DFT results

| Formula | Space group | System | Method | Remark | Result | experiment |
|---|---|---|---|---|---|---|
| delafossite CuInO2 | R-3m | mercury dopant on an indium site, site fraction 1/7 | LDA | - | computed widest gap near the Fermi level 0.388 eV; computed gap between filled and empty levels 0.000 eV | - |
| alpha-Mn3O4 | - | cadmium dopant on a manganese site (site 1 of 2), site fraction 1/12 | HSE03 | not the ground state | computed widest gap near the Fermi level 1.763 eV; computed gap between filled and empty levels 1.763 eV; net spin moment of the cell 47 μB; largest spin moment on one atom 4.516 μB | - |
| monoclinic GaAl4As3Sb2 | Cm | magnesium dopant on an aluminum site (site 4 of 4), site fraction 1/12 | PBE | - | computed widest gap near the Fermi level 0.452 eV; computed gap between filled and empty levels 0.000 eV | - |
| trigonal ZrSnS4 | P3m1 | antimony dopant on a sulfur site (site 3 of 4), 2.78% Sb doping | LDA | doubtful: the moment doesn't fit the electron count, so bands are partly filled on this k-mesh | computed widest gap near the Fermi level 0.353 eV; computed gap between filled and empty levels 0.000 eV | - |
| Ge5Si3 | Cm | - | MS2 | - | computed widest gap near the Fermi level 0.434 eV; computed gap between filled and empty levels 0.434 eV | - |
| SnPt2S3Se3 | - | neutral selenium vacancy (site 3 of 3) in a sheet, 27-atom host supercell | PBEsol | - | computed widest gap near the Fermi level 0.404 eV; computed gap between filled and empty levels 0.404 eV | - |
| β-Ge3N4 | P63/m | neutral H interstitial, 28-atom cell | HSE06 | - | computed widest gap near the Fermi level 3.016 eV; computed gap between filled and empty levels 0.000 eV | - |
| TiO2-II | Pbcn | - | HSE03 | - | computed widest gap near the Fermi level 3.756 eV; computed gap between filled and empty levels 3.756 eV | TiO2 (Pbcn): band gap = 3.18 eV (powder, nanostructure, valence-loss EELS and UV-VIS diffuse reflectance) |
| tetragonal KAlF4 | I-4m2 | - | PBE+D3(BJ) | - | computed widest gap near the Fermi level 6.437 eV; computed gap between filled and empty levels 6.437 eV | - |
| monoclinic Ge2SiN4 | P2_1/m | - | PBEsol | - | computed widest gap near the Fermi level 2.756 eV; computed gap between filled and empty levels 2.756 eV | - |
| monoclinic AgCd2CCl | Pm | neutral chlorine vacancy, 30-atom host supercell | LDA | - | computed widest gap near the Fermi level 0.698 eV; computed gap between filled and empty levels 0.000 eV | - |
| trigonal MgZn7O8 | P3m1 | - | HSE06 | - | computed widest gap near the Fermi level 2.703 eV; computed gap between filled and empty levels 2.703 eV | - |
| GeSb2Te4 | - | freestanding sheet | PBE | - | computed widest gap near the Fermi level 0.301 eV; computed gap between filled and empty levels 0.301 eV | - |
| monoclinic Ta2O5 | C2/m | neutral oxygen vacancy (site 1 of 3), 28-atom host supercell | PBEsol | - | computed widest gap near the Fermi level 2.370 eV; computed gap between filled and empty levels 0.738 eV | undoped Ta2O5 (phase not stated): band gap = 4.2 eV (300 K) |
| monoclinic Ba2LaNbO6 | C2/m | - | HSE06 | - | computed widest gap near the Fermi level 4.594 eV; computed gap between filled and empty levels 4.594 eV | - |
| corundum-type Ga2O3 | - | - | r2SCAN | - | computed widest gap near the Fermi level 3.552 eV; computed gap between filled and empty levels 3.552 eV | band gap = 5.1 eV (α, corundum) |
| monoclinic VBrCl | Cm | sulfur dopant on a bromine site, site fraction 1/12 | PBE0 | - | computed widest gap near the Fermi level 2.217 eV; computed gap between filled and empty levels 1.948 eV; net spin moment of the cell 1 μB; largest spin moment on one atom 2.463 μB | - |
| orthorhombic Ba2ZrTiO6 | Amm2 | strontium dopant on a barium site, site fraction 1/8 | HSEsol | - | computed widest gap near the Fermi level 4.279 eV; computed gap between filled and empty levels 4.279 eV | undoped Ba2ZrTiO6 (alloy, Pm-3m): band gap = 3.3 eV (diffuse reflectance) |
| CdZn2Te3 | P3m1 | neutral F interstitial, 24-atom cell | LDA | - | computed widest gap near the Fermi level 0.720 eV; computed gap between filled and empty levels 0.000 eV | - |
| rhombohedral InGa2AlO6 | R3 | neutral gallium-on-indium antisite, 40-atom host supercell | PBE0@PBE | - | computed widest gap near the Fermi level 5.029 eV; computed gap between filled and empty levels 5.029 eV | - |
| hexagonal BaAlBO3F2 | P-62c | neutral aluminum vacancy, 48-atom host supercell | PBEsol | - | computed widest gap near the Fermi level 5.556 eV; computed gap between filled and empty levels 0.203 eV | undoped BaAlBO3F2 (P-62c): optical gap = 7.52 eV (UV absorption edge) |
| rock-salt NaCl | Fm-3m | - | PBE0 | - | computed widest gap near the Fermi level 7.318 eV; computed gap between filled and empty levels 7.318 eV | band gap = 9.0 eV |
| rhombohedral MgZnO2 | R3m | - | HSE06@PBE | - | computed widest gap near the Fermi level 3.479 eV; computed gap between filled and empty levels 3.479 eV | Mg0.5Zn0.5O (alloy): band gap = 4.5 eV (film, metastable solid solution) |
| monoclinic AlBN2 | Cm | sulfur dopant on a nitrogen site (4-fold site), site fraction 1/16 | LDA | - | computed widest gap near the Fermi level 2.026 eV; computed gap between filled and empty levels 0.000 eV | - |
| trigonal HfZrS3Se | P3m1 | tellurium dopant on a sulfur site (site 3 of 3), site fraction 1/12 | HSE06@PBE | - | computed widest gap near the Fermi level 0.926 eV; computed gap between filled and empty levels 0.926 eV | - |
| WMoS2Se2 | P-6m2 | - | HSE06+D3(BJ)-ATM | - | computed widest gap near the Fermi level 1.016 eV; computed gap between filled and empty levels 1.016 eV | WMoS2Se2 (alloy, P63/mmc): optical gap = 1.74 eV (nanostructure, UV-Vis absorbance) |
| monoclinic InGa2Al3N6 | Cm | - | revTPSS | - | computed widest gap near the Fermi level 2.047 eV; computed gap between filled and empty levels 2.047 eV | - |
| Ba3SnTi2O9 | Cmm2 | neutral Ba vacancy (site 2 of 2), 30-atom cell | r²SCAN+D3(BJ)-ATM | - | computed widest gap near the Fermi level 2.800 eV; computed gap between filled and empty levels 0.000 eV | - |
| monoclinic MgZnGeO4 | C2/m | - | optB88-vdW | - | computed widest gap near the Fermi level 2.277 eV; computed gap between filled and empty levels 2.277 eV | - |
| Pb2TeS | R-3m | Se substituting for S, under -1.5% of biaxial strain in the (0001) plane ({111} on the underlying cubic axes), 1 in 7 | HSE06 | - | computed widest gap near the Fermi level 0.953 eV; computed gap between filled and empty levels 0.953 eV | - |
| tetragonal Pb3O4 | P4_2/mbc | tin dopant on a lead site (6-fold site), site fraction 1/12 | HSE06@PBE | - | computed widest gap near the Fermi level 2.094 eV; computed gap between filled and empty levels 2.094 eV | undoped Pb3O4 (red lead, P42/mbc): band gap = 2.25 eV |
| Mg3FeF8 | Cmmm | neutral F vacancy (site 1 of 3), 24-atom cell | HSE06 | doubtful | computed widest gap near the Fermi level 1.826 eV | - |